Simulation summary

## PtNiTe4 (space group P2/m)
r2SCAN+D3(BJ) results
theoretical density: 8.934 g/cm³
average nearest-neighbor distance: 2.615 Å
lattice parameter a: 5.264 Å
unit cell dimension b: 3.944 Å
c-axis lattice parameter: 6.841 Å
cell angle beta (conventional cell): 90.29 deg

## tetragonal Cl8InK2Tl (space group I-4, no. 82)
PBEsol+D3(BJ) results
atomic volume: 28 Å³ per atom

## trigonal HfS6Ti2 (space group P-31m, no. 162)
HSE06+D3(BJ) results
theoretical band gap: 0.8 eV

## orthorhombic O5Ta2 (space group Pmmn, no. 59), uniaxially strained by +3% along [010]
HSE06 results
theoretical lowest direct bandgap: 4.337 eV
experiment: unstrained O5Ta2 (Amm2): band gap = 4.0 eV (powder, diffuse reflectance)